How well do first-principles methods describe Ru2P (Pnma)?

Density: calculated: PBEsol 9.999 g/cm³; PBE 9.67 g/cm³; r2SCAN 9.82 g/cm³ | measured: 9.855 g/cm³ (x-ray)
Volume: calculated: SevenNet-l3i5 (machine-learned potential) 13.49 Å³/atom; r2SCAN 13.14 Å³/atom; PET-OMAD-S (machine-learned potential) 12.85 Å³/atom; PBE 13.35 Å³/atom; PBEsol 12.9 Å³/atom | measured: 13.09 Å³/atom (diffraction)